First-principles data

| compound | symmetry | case | method | remark | result | expt. |
|---|---|---|---|---|---|---|
| Sc3InS6 | R3 | Se substituting for S (site 2 of 2), 1 in 24 | LDA | - | calculated widest gap near the Fermi level 1.241 eV; calculated gap between filled and empty levels 1.241 eV | - |
| Ir2CoNiRh2Al8 | Imm2 | - | PBEsol | - | calculated band gap 0.00 eV | - |
| In5Al2As7 | I-4m2 | neutral V_As defect (site 3 of 4), supercell size: 28 atoms, reference: pure elements | HSE06 | doubtful: it includes the strain energy of another functional's geometry | formation energy 3.37 eV | - |
| AuGaS2 | R-3m | N_S defect, sublattice concentration 1/14 | WC | doubtful: it includes the strain energy of another functional's geometry | substitution energy 1.96 eV | - |
| Y2PbTe4 | P-1 | neutral H_i defect, supercell of 35 atoms | optB88-vdW | - | calculated widest gap near the Fermi level 0.714 eV; calculated gap between filled and empty levels 0.000 eV | - |
| Pd7Ag5 | Pmm2 | - | HSE06 | - | density of states within about 0.4 eV of the Fermi level 0.497 states/eV per atom | - |
| Sc2Zr3C4 | C2/m | Nb_Zr defect (6-fold site), sublattice concentration 1/9 | r²SCAN+SOC | - | density of states within about 0.4 eV of the Fermi level 0.327 states/eV per atom | - |
| PbCdOCl2 | P21/c | - | SevenNet-0 (machine-learned potential) | - | volume 24.3 Å³ per atom | - |
| AuSnSb | P2_13 | (001)-oriented surface, 6.6 Å thin film | WC | doubtful: it includes the strain energy of another functional's geometry | surface energy 0.70 J/m² | - |
| Sc3NiIn2 | P4/mmm | - | PBEsol | - | lattice constant a 3.187 Å; lattice constant c 11.54 Å; density 5.995 g/cm³; mean distance to the nearest neighbour 2.899 Å; mean distance from Ni to its 8 nearest neighbours 2.712 Å | - |
| β-InSe | P6_3/mmc | neutral V_In defect, supercell of 32 atoms | r²SCAN+D3(BJ) | doubtful: the moment doesn't fit the electron count, so bands are partly filled on this k-mesh | calculated widest gap near the Fermi level 0.401 eV; calculated gap between filled and empty levels 0.000 eV | undoped InSe (P63/mmc): band gap = 1.28 eV |
| orthorhombic TlO4Cl | Pnma | (001)-oriented surface, 7.5 Å thin film | PBEsol | - | surface energy 0.07 J/m² | - |
| NaTiS2 | - | (11-20) slab, ≈10-Å-thick layer | TM | - | calculated band gap 0.00 eV | - |
| LiMnZrS4 | Imma | - | HSE06 | - | largest spin moment on one atom 4.072 μB | - |
| BaPdGe2 | R-3m | (11-20) surface, 12.8 Å film | PBEsol | - | surface energy 0.80 J/m² | - |
| YOs3B2 | P6/mmm | - | rev-vdW-DF2 | - | density of states within about 0.4 eV of the Fermi level 0.600 states/eV per atom | - |
| HfZr5N6 | P-62m | - | r2SCAN | - | density of states within about 0.4 eV of the Fermi level 0.559 states/eV per atom; energy of mixing from ZrN and HfN in the P-62m structure 13.66 meV/atom | - |
| TaNbVW9 | Imm2 | - | SOGGA11 | - | density of states within about 0.4 eV of the Fermi level 0.454 states/eV per atom; energy of mixing from NbV2W9 and Ta2NbW9 in the Immm structure 2.859 meV/atom | - |
| AgP2F12 | P-1 | ultrathin sheet, 1L nanosheet | HSE06+D3(BJ) | - | calculated band gap 0.00 eV | - |
| Mn3Ni | P63/mmc | (0001) surface, 3.9 Å film | PBEsol | - | work function 5.20 eV | - |
| Ca2CuZn4Ge3 | C222 | Si_Ge defect (4-fold site), sublattice concentration 1/9 | PBEsol | - | substitution energy 0.07 eV | - |
| Mg8LaZn4 | I4/mmm | neutral V_Mg defect (12-fold site), supercell size: 52 atoms, reference: pure elements | LDA | doubtful: it includes the strain energy of another functional's geometry | formation energy 1.38 eV | - |
| φ-AgIn2 | I4/mcm | As_In defect, sublattice concentration 1/16 | r²SCAN+rVV10 | - | substitution energy 0.31 eV | - |
| Ta3NbMo4 | Im-3m | - | HSE06 | - | formation energy -0.19 eV per atom | - |
| Pt2AgB | P2_1/m | - | PET-OMat-S (machine-learned potential) | - | lowest optical phonon at the zone centre (negative if imaginary) 55.80 cm⁻¹ | - |
| BaCa2Mg | P4/mmm | (110)-oriented surface, 11.1 Å thin film | PBEsol+D3 | doubtful: it includes the strain energy of another functional's geometry | surface energy 0.52 J/m² | - |
| SrNiTeO6 | P312 | (11-20)-oriented surface, 7.5 Å thin film | SCAN+rVV10 | doubtful: the cells may be in different spin or electronic states, so their differences needn't come from the stated change | electron affinity 5.87 eV | - |
| Ba4Bi2S | C2/m | (110)-oriented surface, 8.9 Å thin film | r²SCAN+SOC | doubtful: it includes the strain energy of another functional's geometry | surface energy 0.38 J/m² | - |
| FrNaH2 | P4/nmm | (100)-oriented surface, 18.0 Å thin film | HSE06 | - | distance between the film's outermost nuclei 16.08 Å; shortest distance between two atoms 2.206 Å | - |
| Pb7Se6Te | C2/m | - | PET-OMAD-S (machine-learned potential) | - | volume 29.2 Å³ per atom | - |
| Cs2PbSbH | P21/m | (010) surface, 13.9 Å film | r2SCAN | - | ionization energy 2.66 eV | - |
| Ga4BAs5 | I-4 | neutral Ga_B defect, supercell of 40 atoms | mBEEF | - | calculated widest gap near the Fermi level 1.408 eV; calculated gap between filled and empty levels 1.408 eV | - |